HSEsol gives PdH in Fm-3m a bulk modulus K of 209 GPa. Measurements on it find a bulk modulus of 147 GPa (X-ray diffraction to 100 GPa).